According to DFT (r2SCAN), Zr3TiSbTe3 (space group P-6m2, no. 187) has an atomic volume of 23.8 Å3/atom.
At the r²SCAN+rVV10 level, CsTl3Sn4S6 (space group P21, no. 4) shows a calculated band gap of 1.26 eV.
According to Meep, on r²SCAN with the gap of HSE06, Bi2SeS2 (space group Pnma, no. 62) (gap: HSE06, wavelength: 365, period: 100, width: 30, height: 113) has a 365 nm extinction ratio as a wire-grid polarizer of 44.7 dB and an optical transmission through the wire-grid polarizer (WGP) at 365 nm of 65 %.
At the r²SCAN's bands fitted to HSE06's (with spin-orbit coupling) level, Pb2HfSe4 (space group Pbam, no. 55) (temperature: 900, bands: hse06, carriers: electrons, doping: 19) shows a band gap used in the calculation (HSE06 with spin-orbit coupling) of 1.31 eV.
According to r²SCAN+rVV10, YThGeAs (space group R3m, no. 160) has an atomic volume of 26.3 Å3/atom.
According to r²SCAN+U, Ti3O4 (space group Cmc21, no. 36) has a shear modulus G of 87 GPa and a Young's modulus (Y) of 225 GPa.
At the DFT (r2SCAN) level, TaNb6Al(210) surface (space group Pmm2, no. 25) shows a γ_surf of 2.43 J/m².
At the DFT (r2SCAN) level, SrAuAl3 (space group I4mm, no. 107) shows a net magnetic moment μ of 0.00 Bohr magnetons per atom.
At the G0W0 with spin-orbit coupling level, NiAs-type magnesium telluride shows a calculated band gap of 1.84 eV. In the lab, MgTe (phase not stated) shows a band gap of 3.49 eV.
According to r²SCAN+rVV10, KAlSb4(001) surface (space group Pnma, no. 62) (remark: may be polar) has a γ_surf of 0.57 J/m².
According to DFT (r2SCAN), Y2GaSi (space group Amm2, no. 38) has an atomic volume of 22.8 Å3/atom.
According to DFT (r2SCAN), ZrO2 (space group Pca21) has a formation energy of -3.73 eV per atom. In the lab, ZrO2 (P21/c) shows a formation enthalpy of -1101 kJ/mol (at 298.15 K).
According to DFT (r2SCAN), MgIr2Se4 (space group Fd-3m, no. 227) (temperature: 300) has a c-axis lattice thermal conductivity at 300 K from the Boltzmann transport equation with r2SCAN of 18.19 W/mK.
According to r²SCAN+rVV10, Ba2CaSb2 (space group Pnma, no. 62) (temperature: 300) has a c-axis lattice thermal conductivity at 300 K from the Boltzmann transport equation with r2SCAN of 0.51 W/mK.
According to DFT (r2SCAN), KTa2Co2BiSb2 (space group P3m1, no. 156) has a shear modulus G of 37 GPa and a Young's modulus (Y) of 94 GPa.
At the r²SCAN+rVV10 level, Al4GeSiTe2 (space group I-4) shows a net magnetic moment μ of 0.00 Bohr magnetons per atom.
According to r²SCAN, of the electrons alone, at long wavelengths, PbGeTe2 (space group R3m, no. 160) has a Δn of 0.150 and a real part of the refractive index of 5.535.
According to PBEsol, with HSE06's band energies, PdO2 (palladium dioxide) (space group P-3m1, no. 164) (carriers: electrons) has an acoustic-phonon resistivity share ρac/ρ for electrons (nearest 5%) of 45 % and an electron density-of-states effective mass (HSE06) of 3.16 mₑ.
At the DFT (r2SCAN) level, ordered Ga0.5Al0.5P (space group Pna21, no. 33) shows a net magnetic moment μ of 0.00 Bohr magnetons per atom.
According to DFT (r2SCAN), wurtzite-derived Zn3MoN4 has a volumetric mass density of 5.97 g/cm³, an energy relative to competing phases of -128 meV per atom and a cohesive energy of 4.01 eV per atom.
According to DFT (r2SCAN), VOs3B4 (space group P-6m2, no. 187) has an atomic volume of 10.2 Å3/atom.
At the r²SCAN+rVV10 level, Zn4In2As3I5(010) surface (space group Pmm2, no. 25) shows a γ_surf of 0.27 J/m².
According to DFT (r2SCAN), MoGeSi (space group P3212, no. 153) has a shear modulus G of 140 GPa and a Young's modulus (Y) of 340 GPa.
At the hybrid DFT (HSE06) level, GeSiB23As23 (space group P3m1) shows a calculated band gap of 1.51 eV.